{"formula": "tetragonal MgCo5Ga4", "sg": "P4/mmm, tetragonal", "xc": "PBEsol", "C33 [GPa]": 253.8, "C44 [GPa]": 118.1, "Hill-averaged Poisson ratio": 0.270, "longitudinal sound velocity v_l (polycrystalline) [km/s]": 5.906, "transverse wave speed c_T in a polycrystalline solid [km/s]": 3.318, "Debye temperature from elastic constants [K]": 483.0}
{"formula": "tetragonal MgCdZn2O4", "sg": "I-4m2, tetragonal", "xc": "PBEsol", "C33 [GPa]": 264.5, "C44 [GPa]": 79.22, "Hill-averaged Poisson ratio": 0.317, "longitudinal sound velocity v_l (polycrystalline) [km/s]": 6.279, "transverse wave speed c_T in a polycrystalline solid [km/s]": 3.252, "Debye temperature from elastic constants [K]": 493.8}
{"formula": "WP", "sg": "P-6m2", "xc": "PBEsol", "C33 [GPa]": 546.5, "C44 [GPa]": 190.5, "Hill-averaged Poisson ratio": 0.257, "longitudinal sound velocity v_l (polycrystalline) [km/s]": 6.070, "transverse wave speed c_T in a polycrystalline solid [km/s]": 3.474, "Debye temperature from elastic constants [K]": 473.6, "expt.": "WP (Pnma): Debye temperature = 472 K (single crystal, calorimetric, low-temperature specific heat)"}
{"formula": "HfV6Sn6", "sg": "P6/mmm", "xc": "PBEsol", "C33 [GPa]": 285.6, "C44 [GPa]": 81.62, "Hill-averaged Poisson ratio": 0.234, "longitudinal sound velocity v_l (polycrystalline) [km/s]": 5.465, "transverse wave speed c_T in a polycrystalline solid [km/s]": 3.220, "Debye temperature from elastic constants [K]": 408.9}
{"formula": "hexagonal Hf3RhAu2Al3", "sg": "P-62m, hexagonal", "xc": "PBEsol", "C33 [GPa]": 224.6, "C44 [GPa]": 101.2, "Hill-averaged Poisson ratio": 0.302, "longitudinal sound velocity v_l (polycrystalline) [km/s]": 4.668, "transverse wave speed c_T in a polycrystalline solid [km/s]": 2.487, "Debye temperature from elastic constants [K]": 319.4}
{"formula": "tetragonal CaNi4Ge6", "sg": "I-42m, tetragonal", "xc": "PBEsol", "C33 [GPa]": 199.7, "C44 [GPa]": 50.34, "Hill-averaged Poisson ratio": 0.330, "longitudinal sound velocity v_l (polycrystalline) [km/s]": 5.007, "transverse wave speed c_T in a polycrystalline solid [km/s]": 2.524, "Debye temperature from elastic constants [K]": 338.4}
{"formula": "tetragonal TaWN", "sg": "P4/nmm, tetragonal", "xc": "PBEsol", "C33 [GPa]": 591.2, "C44 [GPa]": 157.5, "Hill-averaged Poisson ratio": 0.265, "longitudinal sound velocity v_l (polycrystalline) [km/s]": 5.922, "transverse wave speed c_T in a polycrystalline solid [km/s]": 3.349, "Debye temperature from elastic constants [K]": 481.0}
{"formula": "Ta3Nb4CN6", "sg": "P3m1", "xc": "PBEsol", "C33 [GPa]": 824.8, "C44 [GPa]": 213.8, "Hill-averaged Poisson ratio": 0.230}
{"formula": "tetragonal SrScP", "sg": "P4/nmm, tetragonal", "xc": "PBEsol", "C33 [GPa]": 30.51, "C44 [GPa]": 15.90, "Hill-averaged Poisson ratio": 0.183, "longitudinal sound velocity v_l (polycrystalline) [km/s]": 4.154, "transverse wave speed c_T in a polycrystalline solid [km/s]": 2.588, "Debye temperature from elastic constants [K]": 282.6}
{"formula": "hexagonal ordered ScTe0.5Se0.5", "sg": "P63/mmc, hexagonal", "xc": "PBEsol", "C33 [GPa]": 134.7, "C44 [GPa]": 73.62, "Hill-averaged Poisson ratio": 0.271, "longitudinal sound velocity v_l (polycrystalline) [km/s]": 4.998, "transverse wave speed c_T in a polycrystalline solid [km/s]": 2.801, "Debye temperature from elastic constants [K]": 332.8}
{"formula": "tetragonal VNi2Si3", "sg": "P-4m2, tetragonal", "xc": "r2SCAN", "C33 [GPa]": 272.9, "C44 [GPa]": 71.06, "Hill-averaged Poisson ratio": 0.311}
{"formula": "hexagonal Hf2TiAl3", "sg": "P63/mmc, hexagonal", "xc": "PBEsol", "C33 [GPa]": 203.8, "C44 [GPa]": 69.28, "Hill-averaged Poisson ratio": 0.249, "longitudinal sound velocity v_l (polycrystalline) [km/s]": 5.338, "transverse wave speed c_T in a polycrystalline solid [km/s]": 3.085, "Debye temperature from elastic constants [K]": 391.7}
{"formula": "rhombohedral CdSnO3", "sg": "R3c, rhombohedral", "xc": "PBEsol", "C33 [GPa]": 197.5, "C44 [GPa]": 72.15, "Hill-averaged Poisson ratio": 0.308, "longitudinal sound velocity v_l (polycrystalline) [km/s]": 5.901, "transverse wave speed c_T in a polycrystalline solid [km/s]": 3.108, "Debye temperature from elastic constants [K]": 446.8, "expt.": "CdSnO3 (perovskite structure, Pnma): longitudinal speed of sound = 6.33 km/s (polycrystal), transverse speed of sound = 3.38 km/s (polycrystal)"}
{"formula": "rhombohedral LiSc2BiO6", "sg": "R3, rhombohedral", "xc": "PBEsol", "C33 [GPa]": 169.5, "C44 [GPa]": 53.80, "Hill-averaged Poisson ratio": 0.285}
{"formula": "tetragonal TaWGe2Si2", "sg": "P4/mmm, tetragonal", "xc": "PBEsol", "C33 [GPa]": 426.0, "C44 [GPa]": 186.7, "Hill-averaged Poisson ratio": 0.183, "longitudinal sound velocity v_l (polycrystalline) [km/s]": 6.123, "transverse wave speed c_T in a polycrystalline solid [km/s]": 3.813, "Debye temperature from elastic constants [K]": 512.2}
{"formula": "trigonal Pt2Pd7", "sg": "P-31m, trigonal", "xc": "PBEsol", "C33 [GPa]": 331.3, "C44 [GPa]": 51.03, "Hill-averaged Poisson ratio": 0.377, "longitudinal sound velocity v_l (polycrystalline) [km/s]": 4.603, "transverse wave speed c_T in a polycrystalline solid [km/s]": 2.043, "Debye temperature from elastic constants [K]": 280.7}
{"formula": "CsHgTlCl6", "sg": "P312", "xc": "PBEsol", "C33 [GPa]": 14.70, "C44 [GPa]": 5.46, "Hill-averaged Poisson ratio": 0.372, "longitudinal sound velocity v_l (polycrystalline) [km/s]": 2.244, "transverse wave speed c_T in a polycrystalline solid [km/s]": 1.013, "Debye temperature from elastic constants [K]": 104.6}
{"formula": "tetragonal Ti4ZnGa11", "sg": "P4mm, tetragonal", "xc": "HSE06", "C33 [GPa]": 210.6, "C44 [GPa]": 65.30, "Hill-averaged Poisson ratio": 0.225}
{"formula": "Ga2SiSe", "sg": "I-42d", "xc": "PBEsol", "C33 [GPa]": 96.50, "C44 [GPa]": 41.97, "highest Γ-point phonon frequency of the simulation cell [1/cm]": 407.2, "Hill-averaged Poisson ratio": 0.276, "longitudinal sound velocity v_l (polycrystalline) [km/s]": 4.953, "transverse wave speed c_T in a polycrystalline solid [km/s]": 2.753}
{"formula": "tetragonal Sr2RhAuN", "sg": "P4/mmm, tetragonal", "xc": "PBEsol", "C33 [GPa]": 313.5, "C44 [GPa]": 26.17, "Hill-averaged Poisson ratio": 0.283, "longitudinal sound velocity v_l (polycrystalline) [km/s]": 4.108, "transverse wave speed c_T in a polycrystalline solid [km/s]": 2.261, "Debye temperature from elastic constants [K]": 271.0}
{"formula": "tetragonal NbRh4Al5", "sg": "P4/mmm, tetragonal", "xc": "PBEsol", "C33 [GPa]": 278.5, "C44 [GPa]": 124.7, "Hill-averaged Poisson ratio": 0.276, "longitudinal sound velocity v_l (polycrystalline) [km/s]": 6.579, "transverse wave speed c_T in a polycrystalline solid [km/s]": 3.661, "Debye temperature from elastic constants [K]": 506.3}
{"formula": "tetragonal MgCuAgTiS4", "sg": "I-4, tetragonal", "xc": "PBEsol", "C33 [GPa]": 87.15, "C44 [GPa]": 19.46, "highest Γ-point phonon frequency of the simulation cell [1/cm]": 414.6, "energy of mixing ΔE_mix (reference states: MgAg2TiS4 and MgCu2TiS4, both in space group I-4) [meV atom⁻¹]": -1.920, "Hill-averaged Poisson ratio": 0.402, "longitudinal sound velocity v_l (polycrystalline) [km/s]": 4.997}
{"formula": "YSc4Al3N8", "sg": "R3m", "xc": "PBEsol", "C33 [GPa]": 476.4, "C44 [GPa]": 143.4, "Hill-averaged Poisson ratio": 0.224}
{"formula": "VZn3Ga3", "sg": "R-3m", "xc": "HSEsol", "C33 [GPa]": 189.5, "C44 [GPa]": 48.15, "Hill-averaged Poisson ratio": 0.250, "longitudinal sound velocity v_l (polycrystalline) [km/s]": 5.285, "transverse wave speed c_T in a polycrystalline solid [km/s]": 3.050, "Debye temperature from elastic constants [K]": 405.9}
{"formula": "tetragonal LaCuZnGa2", "sg": "I-4m2, tetragonal", "xc": "PBEsol", "C33 [GPa]": 131.6, "C44 [GPa]": 48.31, "Hill-averaged Poisson ratio": 0.280, "longitudinal sound velocity v_l (polycrystalline) [km/s]": 4.547, "transverse wave speed c_T in a polycrystalline solid [km/s]": 2.514, "Debye temperature from elastic constants [K]": 315.9}
{"formula": "trigonal VTaNbC3", "sg": "P3m1, trigonal", "xc": "HSE06", "C33 [GPa]": 608.5, "C44 [GPa]": 260.3, "Hill-averaged Poisson ratio": 0.217}
{"formula": "tetragonal Nb3Ag2", "sg": "I4/mmm, tetragonal", "xc": "PBEsol", "C33 [GPa]": 233.4, "C44 [GPa]": 65.69, "Hill-averaged Poisson ratio": 0.328, "longitudinal sound velocity v_l (polycrystalline) [km/s]": 5.096, "transverse wave speed c_T in a polycrystalline solid [km/s]": 2.577, "Debye temperature from elastic constants [K]": 333.1}
{"formula": "Hf6GaP2", "sg": "P-62m", "xc": "PBEsol", "C33 [GPa]": 219.3, "C44 [GPa]": 97.83, "Hill-averaged Poisson ratio": 0.264, "longitudinal sound velocity v_l (polycrystalline) [km/s]": 4.622, "transverse wave speed c_T in a polycrystalline solid [km/s]": 2.617, "Debye temperature from elastic constants [K]": 330.3}
{"formula": "tetragonal Ti4FeNi", "sg": "P4/mmm, tetragonal", "xc": "PBEsol", "C33 [GPa]": 219.2, "C44 [GPa]": 73.79, "Hill-averaged Poisson ratio": 0.306, "longitudinal sound velocity v_l (polycrystalline) [km/s]": 6.460, "transverse wave speed c_T in a polycrystalline solid [km/s]": 3.415, "Debye temperature from elastic constants [K]": 473.1}
{"formula": "tetragonal Mg5In2Ga", "sg": "I4/mmm, tetragonal", "xc": "PBEsol", "C33 [GPa]": 68.35, "C44 [GPa]": 18.36, "Hill-averaged Poisson ratio": 0.295, "longitudinal sound velocity v_l (polycrystalline) [km/s]": 4.214, "transverse wave speed c_T in a polycrystalline solid [km/s]": 2.273, "Debye temperature from elastic constants [K]": 272.4}
{"formula": "hexagonal Ti6CuGa2", "sg": "P-62m, hexagonal", "xc": "HSE06", "C33 [GPa]": 219.9, "C44 [GPa]": 93.78, "Hill-averaged Poisson ratio": 0.266, "longitudinal sound velocity v_l (polycrystalline) [km/s]": 6.497, "transverse wave speed c_T in a polycrystalline solid [km/s]": 3.668, "Debye temperature from elastic constants [K]": 482.1}
{"formula": "Zr3Ti3GaSb2", "sg": "P-62m", "xc": "PBEsol", "C33 [GPa]": 168.0, "C44 [GPa]": 85.45, "Hill-averaged Poisson ratio": 0.275}